Simulation summary

Compound	Symmetry	Method	Cell volume per atom [Å³ per atom]	measured
orthorhombic Na$_{2}$ZnSn$_{2}$S$_{6}$	Fdd2	r²SCAN+rVV10	25.1	volume 25.28 Å³/atom (293 K, diffraction)